First-principles data

Task: estimate the r2SCAN result for MoAg (Cmmm) (+2.25% shear strain between [010] and [100]).
Answer: frequency of the lowest Γ-point optical mode (negative values denote imaginary frequencies) 66.06 1/cm

Q: What does LDA give for HfSi (No. 65)?
A: The ΔHf is -0.54 eV per atom.
In experiments on HfSi (Pnma), the formation enthalpy is -142 kJ/mol (298 K).

Q: What does r2SCAN+rVV10 give for InFe2 (No. 65) (remark: not the ground state)?
A: The total magnetic moment per atom is 0.00 μB per atom.

Task: estimate the vdW-DF-cx result for Bi4Ga4CdNi (No. 21) (remark: doubtful: it includes the strain energy of another functional's geometry).
Answer: ΔHf 0.10 eV per atom

Q: What does PBE give for MgZnO2 (Pmc21)?
A: The volume is 12.3 Å³/atom.

Q: What does r2SCAN give for V3HfC4 (No. 12)?
A: The electronic density of states near the Fermi level (within about 0.2 eV) is 0.490 states/eV per atom.

Q: What does GFN1-xTB (tight binding) give for ordered Ge0.2Si0.8 (No. 160) (uniaxially strained by +3% along [0001])?
A: The volume is 22.8 Å³/atom.

Q: What does CHGNet 0.3.0+D3(BJ) (machine-learned potential) give for ordered HgS0.5Se0.5 (No. 160)?
A: The Hill-averaged shear modulus GH is 9.14 GPa, the Hill-averaged Young's modulus is 25.93 GPa, the second-order elastic constant C11 is 68.45 GPa, the second-order elastic constant C12 is 46.01 GPa, the second-order elastic constant C13 is 44.70 GPa and the second-order elastic constant C33 is 67.41 GPa.

Q: What does PBE give for MnCo3 (C2/m)?
A: The volume is 10.9 Å³/atom.

Task: estimate the HSEsol result for Mo2WSi6 (No. 21) (-1.5% (010) biaxial strain).
Answer: calculated Eg^dir 1.086 eV

Q: What does PBE give for Zr3Ge3N8 (R3)?
A: The electron band mass is 1.88 m_0.

Task: estimate the PBEsol result for InCuAg2 (No. 156).
Answer: ΔHf 0.13 eV per atom

Task: estimate the PET-MAD-S 1.6 (machine-learned potential) result for ordered In0.5Ga0.5N (No. 156).
Answer: frequency of the lowest Γ-point optical mode (negative values denote imaginary frequencies) 111.5 1/cm

Task: estimate the SevenNet-l3i5 (machine-learned potential) result for ordered Ge0.5Si0.5O2 (No. 5) (-1.6% (001) biaxial strain).
Answer: volume 15.8 Å³/atom

Q: What does r2SCAN give for WPtSe4 (P3m1) (remark: doubtful: it includes the strain energy of another functional's geometry)?
A: The ΔHf is -0.33 eV per atom.

Task: estimate the SevenNet-0 (machine-learned potential) result for theta-TaN (+1.5% (0001) biaxial strain).
Answer: frequency of the lowest Γ-point optical mode (negative values denote imaginary frequencies) 418.0 1/cm

Q: What does SevenNet-0 (machine-learned potential) give for BaPbF2Cl2 (R-3m)?
A: The volume is 26.7 Å³/atom.

Q: What does LAK give for ordered W0.5Mo0.5SeTe (No. 187) (uniaxially strained by +2.25% along [1-100]) (remark: doubtful)?
A: The directional harmonic mean hole mass ⟨1/mh*⟩⁻¹ is 1.004 m_0.

Q: What does MACE-MPA-0 (machine-learned potential) give for FeAl3Co4 (No. 123) (+3% (100) biaxial strain)?
A: The volume is 12.1 Å³/atom.

Task: estimate the LDA result for L10 PdFe (nonmagnetic calculation).
Answer: electronic density of states near the Fermi level (within about 0.4 eV) 2.092 states/eV per atom and relative energy vs. the run started from ferromagnetic order 520.8 meV per Fe atom

Q: What does GFN1-xTB (tight binding) give for ordered AlP0.75As0.25 (No. 115)?
A: The volume is 21.5 Å³/atom.

Task: estimate the r2SCAN+rVV10 result for ordered PbSnTe0.5S0.5Se (No. 123) (+1.5% equibiaxial strain in (100), other strain components zero).
Answer: elastic strain energy 4.642 meV per atom and average of the two in-plane principal stresses (tension taken as positive) 1.644 GPa

Q: What does PBE give for a sheet of ZrSSe?
A: The frequency of the lowest Γ-point optical mode (negative values denote imaginary frequencies) is 104.1 1/cm.

Q: What does r2SCAN give for NiAs-type CrSb (at 15 GPa) (remark: doubtful)?
A: The volume is 18.2 Å³/atom.
When CrSb (P63/mmc) at ambient pressure is measured, the volume is 19.88 Å³/atom (diffraction).

Task: estimate the r2SCAN result for TaNiAl2 (I4/mmm) (at 4.5 GPa).
Answer: electronic density of states near the Fermi level (within about 0.2 eV) 0.728 states/eV per atom and mean Fermi speed 2.915 10⁵ m/s

Task: estimate the PBEsol result for NbScGe4 (No. 97).
Answer: cell parameter a 5.432 Å, length of lattice vector c 7.522 Å, density ρ 6.410 g cm⁻³ and avg. NN distance rNN 2.728 Å

Task: estimate the PBE result for TeMoS6 (No. 123).
Answer: density ρ 2.885 g cm⁻³, avg. NN distance rNN 2.368 Å, cell parameter a 6.995 Å, length of lattice vector c 4.893 Å and average of the 2 shortest interatomic distances from the S site 2.464 Å

Task: estimate the PBE result for FePt3 (No. 221) (same cell size and shape as Co3Fe) (remark: without LO-TO splitting).
Answer: top zone-centre optical mode 360 1/cm

Task: estimate the PBEsol result for ordered Ge1.5Si1.5N4 (No. 174) (remark: doubtful).
Answer: directional harmonic mean hole mass ⟨1/mh*⟩⁻¹ 4.793 m_0

Q: What does PBE give for baddeleyite-type TiO2 (No. 14)?
A: The average of the 7 shortest interatomic distances from the Ti site is 2.047 Å.

Task: estimate the PBE result for ZnMnNa2P2 (No. 115).
Answer: directional harmonic mean hole mass ⟨1/mh*⟩⁻¹ 0.388 m_0 and largest single-site spin moment (m_max) 3.592 μ_B

Task: estimate the GFN1-xTB (tight binding) result for GeSi7 (R3m) (+3% uniaxial strain along [0001]) (remark: doubtful: the gap is so narrow that the bands may be inverted).
Answer: electron band mass 0.31 m_0